DFT results

AlN (space group Fm-3m)
functional: GGA-PBEsol
calculated Eg (direct): 5.653 eV
measured: AlN (F-43m): smallest direct gap = 5.93 eV (film, spectroscopic ellipsometry)

titanium orthosilicate (TiSiO4) (space group P2, no. 3), +3.6% (001) biaxial strain, out-of-plane dimension fixed
functional: r2SCANh
calculated Eg (direct): 4.798 eV

Ge2SiN4 (space group R3m, no. 160)
functional: GGA-PBEsol
calculated Eg (direct): 1.898 eV

GeBi3SbTe7 (space group P3m1, no. 156)
functional: r2SCAN+rVV10
calculated Eg (direct): 0.656 eV

wurtzite AlP (space group P63mc)
functional: GGA-PBEsol
calculated Eg (direct): 2.313 eV
measured: AlP (F-43m): smallest direct gap = 3.6 eV (298 K)

Ga5InP3As3 (space group P3m1, no. 156), at p = 3 GPa
functional: HSE06@PBE
calculated Eg (direct): 1.514 eV

cubic perovskite HgCsF3
functional: HSE06+D3(BJ)
calculated Eg (direct): 4.499 eV

Mg2Ge2N3Cl3 (space group R3, no. 146), cell parameters taken from Cd2Ge2N3Cl3
functional: r²SCAN
calculated Eg (direct): 1.886 eV

half-Heusler TiCoAs (space group F-43m)
functional: GW (G0W0@PBE)
calculated Eg (direct): 2.377 eV

YAlO3 (space group R-3c)
functional: r²SCAN
calculated Eg (direct): 5.713 eV

Cs3TlCl6 (space group Fm-3m)
functional: HSE06@PBE
calculated Eg (direct): 4.127 eV

In2GaAlN4 (space group I-4)
functional: GGA-PBE
calculated Eg (direct): 0.867 eV